* BN (boron nitride) in F-43m, No. 216, +1.2% [110] uniaxial strain: DFT (LDA) cell volume per atom 6 Å3/atom [measured: unstrained BN (F-43m): volume 5.91 Å³/atom (diffraction)]
* wurtzite BeO in P63mc: WC calculated energy band gap 7.5 eV [measured: band gap 10.2 eV (bromellite)]
* TiSiCN in P4/mmm, No. 123: DFT (PBEsol) N(E) within ~0.2 eV of E_F 0.330 states/eV per atom, mean Fermi speed 6.806 10⁵ m/s, G_VRH 148.2 GPa, Hill Young's modulus E_H 365.5 GPa, elastic constant C11 466.5 GPa, elastic constant C12 59.13 GPa
* LiMgAgSn in F-43m: DFT (LDA) compression modulus 66 GPa
* fluorite calcium difluoride, (001)-plane biaxial strain: +3%: DFT (PBEsol) (remark: without LO-TO splitting) highest optical phonon frequency at Γ 326 cm⁻¹ [measured: unstrained CaF2 (fluorite, Fm-3m): highest zone-centre phonon 320 cm⁻¹ (Raman spectroscopy)]
* B2 CoAl in Pm-3m, at 15 GPa: vdW-DF-cx N(E) within ~0.2 eV of E_F 0.366 states/eV per atom, mean Fermi speed 3.491 10⁵ m/s, Drude ħω_p (rms average over x, y and z) 4.208 eV, directionally averaged resistivity–mean free path product 16.43 10⁻¹⁶ Ω m²
* zirconium niobium carbide (ZrNb3C4) in Pm-3m, No. 221: PET-OMAD-S (machine-learned potential) compression modulus 261 GPa
* scandium aluminum gallium nitride (ScAlGaN3) in P3m1, No. 156: DFT (PBE) m_h* (harmonic average over directions) 0.693 mₑ
* antifluorite potassium chloroplatinate in Fm-3m, No. 225: PET-MAD-S 1.6 (machine-learned potential) compression modulus 16 GPa
* IrHg2 intermetallic in P4/mmm, No. 123: DFT (LDA) E_form 0.1 eV per atom
* Hf2NbCN2 in I4mm: PET-OMAD-S (machine-learned potential) E_form -1.4 eV per atom
* antifluorite dimagnesium silicide, +1.2% [111] uniaxial strain: DFT (PBE) calculated energy band gap 0.2 eV [measured: unstrained Mg2Si (cubic, Fm-3m): band gap 0.77 eV]
* anatase titanium(IV) oxide in I4_1/amd, No. 141, 2.5 GPa: DFT (LDA) m_h* (harmonic average over directions) 1.323 mₑ [measured: TiO2 (anatase, I41/amd) at ambient pressure: hole mass 0.8 m_e]
* CaF2-type platinum dialuminide, 3 GPa: DFT (LDA) cell volume per atom 16 Å3/atom [measured: PtAl2 (Fm-3m) at ambient pressure: volume 17.20 Å³/atom (diffraction)]
* beta-nickel monohydride: DFT (PBE) N(E) within ~0.4 eV of E_F 0.516 states/eV per atom
* MgCNi3 in Pm-3m, -1% biaxial strain in the (001) plane: DFT (PBEsol) ρ_0λ along c 10.88 10⁻¹⁶ Ω m², energy difference ΔE with respect to the unstrained lattice 2.644 meV per atom, direction-averaged in-plane stress σ_ip (positive for tension) -4.119 GPa